Computed values

| crystal | space group | case | observed | theory | result |
|---|---|---|---|---|---|
| Pd2Au2Cu | C2/m | Cd substituting for Pd (next to 7 Au, 3 Cu and 2 Pd), 8.33% Cd | - | DFT-r2SCAN | lattice constant a 8.889 Å; lattice constant b 3.903 Å; lattice constant c 8.922 Å; mean distance from the doped site to its 12 nearest neighbours 2.831 Å; change in volume per atom 0.922 % |
| barium cerium platinum oxide Ba2CePtO6 | Fm-3m, #225 | - | a = 8.409 Å (diffraction) | DFT-PBEsol | lattice constant a 8.380 Å |